Simulation summary

crystal; symmetry; functional; result; experiment
LaTiP2; R-3m; r2SCAN meta-GGA; "La 5d partial density of states at the Fermi level per eV per La atom 0.39; La 4f partial density of states at the Fermi level per eV per La atom 0.12; Ti 3d partial density of states at the Fermi level per eV per Ti atom 1.37; P 3p partial density of states at the Fermi level per eV per P atom 0.11"; -
La₄Pt₃Cu; Pm, #6; r2SCAN meta-GGA; "modulus of rigidity (G) 19.5 GPa; E 54.0 GPa; Poisson's ratio 0.38; ρ_calc 9.90 g/cm³; bulk modulus (K) 77.6 GPa; universal anisotropy factor AU 0.31"; -
RuAsSe; P2₁/c, #14; r2SCAN meta-GGA; "4d orbital population per Ru atom (occupied states) 7.3; DOS-weighted average of E − E_VBM over occupied Ru 4d states -2.42 eV; 4s orbital population per As atom (occupied states) 1.7; DOS-weighted average of E − E_VBM over occupied As 4s states -10.80 eV; 4p orbital population per As atom (occupied states) 3.3; DOS-weighted average of E − E_VBM over occupied As 4p states -3.29 eV"; -
Ca₂La₃Pt₂; C2/m, #12; r2SCAN meta-GGA; "modulus of rigidity (G) 18.6 GPa; E 47.4 GPa; Poisson's ratio 0.27; ρ_calc 6.61 g/cm³; bulk modulus (K) 33.0 GPa; universal anisotropy factor AU 0.52"; -
Cs₂BaP₂O₆; R-3m, #166; r2SCAN meta-GGA; effective mass of electrons 0.58 m0; -
Ca4Mg3Ir2; C2/m; r2SCAN meta-GGA; "modulus of rigidity (G) 19.7 GPa; E 50.0 GPa; Poisson's ratio 0.27; ρ_calc 4.34 g/cm³; bulk modulus (K) 34.7 GPa; universal anisotropy factor AU 1.4"; -
CuMgGe₂O₆; C2/c, #15; r2SCAN meta-GGA; "elastic stiffness constant C11 201 GPa; elastic stiffness constant C12 71.8 GPa; elastic stiffness constant C13 59.5 GPa; elastic stiffness constant C22 171 GPa; elastic stiffness constant C23 94.1 GPa; elastic stiffness constant C33 257 GPa"; -
K2BaNpO5; Immm; r2SCAN+U; "calculated smallest direct band-gap energy Eg,dir 2.84 eV; calculated Eg^SOC 2.24 eV"; -
CaZnGa; Pnma, #62; r2SCAN meta-GGA; "elastic stiffness constant C11 97.4 GPa; elastic stiffness constant C12 20.5 GPa; elastic stiffness constant C13 30.9 GPa; elastic stiffness constant C22 129 GPa; elastic stiffness constant C23 37.0 GPa; elastic stiffness constant C33 98.1 GPa"; -
SrOsO5; Cc; r2SCAN meta-GGA; "hole effective mass mh* at 3° from the (100) normal 3.2 m0; valence-band hole effective mass at an angle of 3° to c 16 m0; b-axis hole mass mh,b 33 m0"; -
C₄H₃O₂N₂I; P2₁, #4; r2SCAN+rVV10; cell volume per atom 12.4 Å³/atom; volume 12.92 Å³/atom (298 K, diffraction)
Sc6CAs2; P21/c; r2SCAN meta-GGA; "free-carrier plasma frequency 1.36 eV; Fermi-surface rms average of vF 1.59 ×10⁵ m/s; ρλ 47.1 ×10⁻¹⁶ Ω m²; min. plasma freq. 1.23 eV; ωp,max 1.42 eV; ρλ along the most favorable axis 40.6 ×10⁻¹⁶ Ω m²"; -
CaZr₂Pt₂; I4/mmm, #139; r2SCAN meta-GGA; "⟨q_Bader⟩(Ca) 1.39 e; ⟨q_Bader⟩(Zr) 1.50 e; ⟨q_Bader⟩(Pt) -2.20 e"; -
Na₃Ba₂SrAs₂P; Amm2, #38; r2SCAN+rVV10; "unsigned quadrupole coupling constant (QCC) of Sr 37.2 MHz; highest Sr NQR frequency 6.19 MHz; electric field gradient (EFG) Vzz at arsenic nuclei -3.09 ×10²¹ V/m²; quadrupole asymmetry parameter for arsenic 0.84; unsigned quadrupole coupling constant (QCC) of As 23.2 MHz; highest As NQR frequency 12.9 MHz"; -
SrPd₁₂; I4/mmm, #139; r2SCAN meta-GGA; "Re(ε) at 633 nm -7.9; Im(ε) at 633 nm 19"; -
Cs2CeBr4Cl2; C2/m; HSE06 hybrid DFT; calculated bandgap 2.60 eV; -